{"formula": "MgRh3B", "sg": "Amm2", "xc": "MACE-MPA-0 (machine-learned potential)", "remark": "without LO-TO splitting", "highest zone-center phonon frequency [cm⁻¹]": 552}
{"formula": "Rb2AgF5", "sg": "P4/mmm", "xc": "DFT-HSE06", "remark": "without LO-TO splitting", "highest zone-center phonon frequency [cm⁻¹]": 562}
{"formula": "Na3Ba3P2Sb", "sg": "P-62m", "xc": "DFT-r2SCAN", "remark": "without LO-TO splitting", "highest zone-center phonon frequency [cm⁻¹]": 199}
{"formula": "Rb2K2Sr3CaBi4", "sg": "Fmm2", "xc": "DFT-r2SCAN", "remark": "without LO-TO splitting", "highest zone-center phonon frequency [cm⁻¹]": 176}
{"formula": "Sr2Ag", "sg": "Pnnm", "case": "at 4 GPa", "xc": "DFT-PBEsol", "remark": "without LO-TO splitting", "highest zone-center phonon frequency [cm⁻¹]": 161}
{"formula": "nickel(II) sulfide", "sg": "Fm-3m", "experiment": "NiS (R3m): highest zone-centre phonon = 370 cm⁻¹ (Raman)", "xc": "PET-OMAD-S (machine-learned potential)", "remark": "without LO-TO splitting", "highest zone-center phonon frequency [cm⁻¹]": 235}
{"formula": "Ti3Pt2Si", "sg": "P4/mmm", "xc": "PET-OMat-S (machine-learned potential)", "remark": "without LO-TO splitting", "highest zone-center phonon frequency [cm⁻¹]": 338}
{"formula": "PbSnO3", "sg": "R-3", "xc": "DFT-r2SCAN", "remark": "without LO-TO splitting", "highest zone-center phonon frequency [cm⁻¹]": 642}
{"formula": "MgCdSSe", "sg": "P3m1", "xc": "DFT-PBEsol", "remark": "without LO-TO splitting", "highest zone-center phonon frequency [cm⁻¹]": 331}
{"formula": "Ag2CdGeSe3Te", "sg": "Cm", "case": "+1.6% isotropic strain within the (010) plane", "xc": "DFT-PBEsol", "remark": "without LO-TO splitting", "highest zone-center phonon frequency [cm⁻¹]": 250}
{"formula": "Hg2SnSiSb4", "sg": "I-4", "xc": "SevenNet-0 (machine-learned potential)", "remark": "without LO-TO splitting", "highest zone-center phonon frequency [cm⁻¹]": 274}
{"formula": "MnFe2Pt3", "sg": "P4/mmm", "xc": "DFT-r2SCAN", "remark": "not the ground state; without LO-TO splitting", "highest zone-center phonon frequency [cm⁻¹]": 224}